Simulation summary

HSE06 run on calcium ferrite-type CaAl2O4 finished: theoretical energy band gap = 6.76 eV
HSE06 run on rhombohedral LiLaSe2 [R-3m, #166] finished: theoretical energy band gap = 2.47 eV
an optimally tuned hybrid with spin-orbit coupling run on B3 beryllium telluride finished: theoretical energy band gap = 2.78 eV; vs lab value: band gap = 2.7 eV (zincblende)
r2SCAN run on orthorhombic MgNi5As2 [Immm, #71] finished: theoretical energy band gap = 0.00 eV